DFT results

## ScYN2 in P4/mmm
DFT-PBE results
cell volume per atom: 13.2 Å3/atom

## tetragonal silicon dioxide in I41/amd, at a pressure of 8 GPa
PBE+D3(BJ) results
cell volume per atom: 8.4 Å3/atom
experiment: SiO2 (P3221) at ambient pressure: volume 12.56 Å³/atom (298 K, diffraction)

## orthorhombic NaTlZn2F6 in Pmm2, at a pressure of 2.5 GPa
WC results
cell volume per atom: 12.9 Å3/atom

## orthorhombic Ag5InSn2 in Pmm2, at a pressure of 4 GPa
DFT (LDA) results
cell volume per atom: 18.1 Å3/atom